First-principles data

At the PBEsol level, Na2MgP (space group P4/nmm, #129) shows a volume of 24.9 Å³/atom.
At the r2SCAN level, KAuTe (space group Pmma, #51) shows a volume of 34.1 Å³/atom. In the lab, KAuTe (P63/mmc) shows a volume of 30.36 Å³/atom (diffraction).
According to r2SCAN, MgS (space group F-43m) has a volume of 22.6 Å³/atom. When MgS (Fm-3m) is measured, the volume is 17.61 Å³/atom (diffraction).
At the r2SCAN level, SrHgBiH (space group P3m1, #156) shows a volume of 25.2 Å³/atom.
According to r2SCAN, AgCdAl8 (space group P-3m1, #164) has a volume of 16.6 Å³/atom.
At the r2SCAN+rVV10 level, nitronium nitrate (dinitrogen pentoxide) shows a volume of 11.3 Å³/atom. Measurements on it find a volume of 11.89 Å³/atom (diffraction).
At the r2SCAN level, TiNb4Te4 (space group I4/m) shows a volume of 21.9 Å³/atom.
According to r2SCAN, BaTiSi2O7 (space group P4bm, #100) has a volume of 14.0 Å³/atom. Experiment gives BaTiSi2O7 (P-1) a volume of 13.37 Å³/atom (295 K, diffraction).
At the r2SCAN level, Sc2(HPO3)3 (space group P6_3/m, #176) shows a volume of 13.8 Å³/atom. As measured, Sc2(HPO3)3 (P63/m) has a volume of 13.52 Å³/atom (293 K, diffraction).
According to r2SCAN, LiH3As2O7 (space group C2/m, #12) has a volume of 10.3 Å³/atom.
At the r2SCAN+rVV10 level, Hg2ZnBr6 (space group C222) shows a volume of 31.6 Å³/atom.
At the r2SCAN level, LiZrCu4 (space group F-43m, #216) shows a volume of 13.8 Å³/atom.
At the r2SCAN level, CaPtO3 (space group Cmcm) shows a volume of 11.4 Å³/atom. As measured, it has a volume of 11.40 Å³/atom (diffraction).
At the HSE06 level, Nb2Pd3Se8 (space group Pbam, #55) shows a volume of 23.7 Å³/atom.
According to r2SCAN, KBi3O6 (space group R3, #146) has a volume of 16.8 Å³/atom.
At the r2SCAN+rVV10 level, BaCdAsI (space group P-3m1) shows a volume of 34.9 Å³/atom.